First-principles data

TiGeO₄(010) surface (space group #65), 6.4 Å thick film
functional: MACE-MPA-0+D3(BJ) (machine-learned potential)
γ_surf: 0.94 J/m2

RuBr₃ (space group #193), Ruᵢ (q = 0) center, +1.2% biaxial strain in the (0001) plane, 24-atom supercell
functional: rev-vdW-DF2
remark: doubtful
mean density of states in a window of roughly ±0.4 eV centred on EF: 0.409 states/eV per atom

LiSbTe₂(10-10) surface (space group #164), 14.8 Å thick film
functional: optB88-vdW
ionisation energy: 5.17 eV

InGaPAs(11-20) surface (space group #156), 4.1 Å thick film
functional: DFT (PBE)
E_vac − E_CBM: 3.65 eV

Si₂C(001) surface (space group #227), 4.0 Å thick film
functional: DFT (PBE)
remark: doubtful: it includes the strain energy of another functional's geometry
γ_surf: 0.61 J/m2

In6GaB2Al3Sb12 (space group P1)
functional: DFT (PBEsol)
theoretical VBM–CBM gap: 0.00 eV

NiFe, (001) film, parent-cubic {110} orientation, thickness of about 9 Å, with replacement of the outermost iron by manganese
functional: DFT (PBE)
mean density of states in a window of roughly ±0.2 eV centred on EF: 1.024 states/eV per atom
spin polarisation near the Fermi level: -67.51 %
largest on-site spin moment: 3.773 μ_B

InGaN₂(11-20) surface (space group #156), 6.7 Å thick film
functional: PBE+D4
theoretical VBM–CBM gap: 0.96 eV
experiment: In0.5Ga0.5N (alloy, wurtzite, P63mc): band gap = 1.75 eV (film, 295 K, optical absorption)

IrSbS(100) surface (space group #31), 3.8 Å thick film
functional: PET-MAD-S 1.6 (machine-learned potential)
γ_surf: 1.04 J/m2

In₂AsP (space group #8)
functional: GFN1-xTB (tight binding)
volume per atom: 27.2 Å³ per atom

B2 ScCu(110) surface (space group #221), 13.8 Å thick film
functional: DFT (PBE)
work function: 3.55 eV

Co₂NiCu₂ (space group #156)
functional: DFT (PBEsol)
remark: doubtful
enthalpy of formation: 0.03 eV per atom